Simulation summary

crystal, space group, lab value, theory, volume [Å³/atom]
thallium lead iodide (TlPbI3), Cmcm, volume = 40.81 Å³/atom (diffraction), HSE06 hybrid DFT, 43.0
Re2P, Pnma, volume = 13.62 Å³/atom (diffraction), optB88-vdW, 14.0
A15 Nb3Ir, -, volume = 16.92 Å³/atom (diffraction), LAK, 17.6
Heusler Rh2MnGe, -, -, BLYP, 14.7
potassium triborate (KB3O5), P2_1/c, -, GGA-PBE, 12.6
demicheleite-(I) (BiSI), Pnma, volume = 29.62 Å³/atom (diffraction), vdW-DF-cx, 29.8
Cr3B4, Immm, volume = 8.20 Å³/atom (diffraction), "MACE-MPA-0 (a learned potential that was trained on PBE), at its own relaxed structure and not DFT's", 7.9
2H-zinc sulfide, -, volume = 19.81 Å³/atom (diffraction), r2SCAN+D4, 19.4
W, Im-3m, "volume = 15.85 Å³/atom (298 K, diffraction)", GGA-PBEsol, 15.7
antifluorite potassium sulfide, -, volume = 33.65 Å³/atom (diffraction), GGA-PBE, 34.6
LiSn2As2, R-3m, -, r2SCAN meta-GGA, 23.8
barium manganite (BaMnO3), P6_3mc, BaMnO3 (P63/mmc): volume = 13.54 Å³/atom (diffraction), PBE+D3, 13.5